DFT-LDA run on NiFe (P-6m2), -2.4% uniaxial deformation along [1-100], cell otherwise fixed finished: density of states N(E) averaged over approximately E_F ± 0.2 eV = 1.098 states/eV per atom, mean carrier speed at the Fermi energy = 2.995 10⁵ m/s, spin polarization P close to the Fermi level = -24.52 %, highest spin moment of any atom = 2.150 μ_B; vs lab value: unstrained Fe0.5Ni0.5 (alloy, Fm-3m): ordered moment = 2.6 μB (for Fe, neutron diffraction and magnetometry)
DFT (PBE) run on Mn3Sn (I4/mmm) finished: density of states N(E) averaged over approximately E_F ± 0.2 eV = 0.603 states/eV per atom, mean carrier speed at the Fermi energy = 2.669 10⁵ m/s, spin polarization P close to the Fermi level = -67.69 %, highest spin moment of any atom = 2.988 μ_B; vs lab value: Mn3Sn (hexagonal, AB-stacked breathing kagome, P63/mmc): ordered moment = 3 μB (for Mn, neutron diffraction)
DFT (PBE) run on TaVCN (Pmm2), [100] axis strained uniaxially by +0.75% finished: density of states N(E) averaged over approximately E_F ± 0.2 eV = 0.679 states/eV per atom, energy difference ΔE with respect to the unstrained lattice = 1.260 meV/atom, tension-positive uniaxial stress = 5.415 GPa
r2SCAN meta-GGA run on Nb3V3GaGe (R3) finished: density of states N(E) averaged over approximately E_F ± 0.2 eV = 1.445 states/eV per atom
WC run on InBP2 (P3m1), constrained to the GaBP2 lattice finished: density of states N(E) averaged over approximately E_F ± 0.2 eV = 0.184 states/eV per atom, mean carrier speed at the Fermi energy = 3.649 10⁵ m/s
DFT (PBEsol) run on NaPdCdGa2 (P4/nmm) (remark: doubtful) finished: density of states N(E) averaged over approximately E_F ± 0.2 eV = 0.325 states/eV per atom
rev-vdW-DF2 run on NbMoSe4 (Cm), -0.75% uniaxial strain along [100] finished: density of states N(E) averaged over approximately E_F ± 0.2 eV = 0.615 states/eV per atom, energy difference ΔE with respect to the unstrained lattice = 0.270 meV/atom, tension-positive uniaxial stress = -0.439 GPa
rSCAN run on TaNb3C4 (Cmmm) finished: density of states N(E) averaged over approximately E_F ± 0.2 eV = 0.330 states/eV per atom
DFT (PBEsol) run on Ta2WCN2 (Pm), +3.6% uniaxial strain along [001], other dimensions held finished: density of states N(E) averaged over approximately E_F ± 0.2 eV = 0.156 states/eV per atom
DFT (PBEsol) run on Al3Ni2 (R-3m), ε_biax = +3% in the (11-20) plane, all other strains zero finished: density of states N(E) averaged over approximately E_F ± 0.2 eV = 0.655 states/eV per atom, energy difference ΔE with respect to the unstrained lattice = 19.16 meV/atom, half-trace of the in-plane stress tensor (compression negative) = 7.058 GPa
vdW-DF run on Li2H2PCl (Pm) (remark: doubtful) finished: density of states N(E) averaged over approximately E_F ± 0.2 eV = 0.069 states/eV per atom
DFT (PBEsol) run on KNa3Ga6 (I4mm), +3% biaxial strain in the (001) plane (remark: doubtful: the k-mesh, or the interpolation on it, may be too coarse) finished: density of states N(E) averaged over approximately E_F ± 0.2 eV = 0.073 states/eV per atom
DFT (PBE) run on CoTiSn (P6_3/mmc), ε_biax = +1.5% in the (10-10) plane, all other strains zero finished: density of states N(E) averaged over approximately E_F ± 0.2 eV = 0.941 states/eV per atom, energy difference ΔE with respect to the unstrained lattice = 5.833 meV/atom, half-trace of the in-plane stress tensor (compression negative) = 4.126 GPa
DFT (PBEsol) run on GaNbSe4 (P2/m) finished: density of states N(E) averaged over approximately E_F ± 0.2 eV = 0.356 states/eV per atom
DFT-LDA run on NbS2 (P-3m1), P = 8 GPa finished: density of states N(E) averaged over approximately E_F ± 0.2 eV = 0.465 states/eV per atom, mean carrier speed at the Fermi energy = 5.626 10⁵ m/s
LDA (VWN) run on MoTiTe4 (P-3m1), constrained to the HfTiTe4 lattice finished: density of states N(E) averaged over approximately E_F ± 0.2 eV = 0.599 states/eV per atom
GFN1-xTB (tight binding) run on CuBr2 (P4/mmm) finished: density of states N(E) averaged over approximately E_F ± 0.2 eV = 0.508 states/eV per atom, mean carrier speed at the Fermi energy = 4.090 10⁵ m/s, stiffness matrix element C11 = 149.6 GPa, stiffness matrix element C12 = 44.98 GPa, stiffness matrix element C13 = 2.05 GPa, stiffness matrix element C33 = 20.51 GPa
DFT (PBE) run on In2NAs (R3m), (0001)-plane biaxial strain: +1.6% finished: density of states N(E) averaged over approximately E_F ± 0.2 eV = 0.124 states/eV per atom, energy difference ΔE with respect to the unstrained lattice = 3.843 meV/atom, half-trace of the in-plane stress tensor (compression negative) = 1.827 GPa
DFT (PBE) run on V6CoNi (Pm-3), +3% uniaxial deformation along [001], cell otherwise fixed finished: density of states N(E) averaged over approximately E_F ± 0.2 eV = 1.069 states/eV per atom
DFT (PBE) run on CrNbTe4, sheet finished: density of states N(E) averaged over approximately E_F ± 0.2 eV = 0.442 states/eV per atom, spin polarization P close to the Fermi level = -17.67 %, highest spin moment of any atom = 2.673 μ_B
DFT (PBEsol) run on MnPtNi6 (Pmm2) finished: density of states N(E) averaged over approximately E_F ± 0.2 eV = 1.379 states/eV per atom, spin polarization P close to the Fermi level = -54.49 %, highest spin moment of any atom = 3.196 μ_B
r2SCAN meta-GGA run on GeSb2S4 (R-3m) finished: density of states N(E) averaged over approximately E_F ± 0.2 eV = 0.375 states/eV per atom
DFT (PBE) run on CdCoO2 (R3m) (remark: not the ground state; doubtful) finished: density of states N(E) averaged over approximately E_F ± 0.2 eV = 0.258 states/eV per atom, spin polarization P close to the Fermi level = -85.78 %
r2SCAN meta-GGA run on hexagonal close-packed Al finished: density of states N(E) averaged over approximately E_F ± 0.2 eV = 0.383 states/eV per atom, mean carrier speed at the Fermi energy = 15.27 10⁵ m/s